FeTe2O5Cl (P21/c): calculated and measured properties

### Volume
| source | value | notes |
|---|---|---|
| r2SCAN+U+rVV10 | 15.98 Å³/atom | calculated |
| measured | 16.14 Å³/atom | 291 K, diffraction |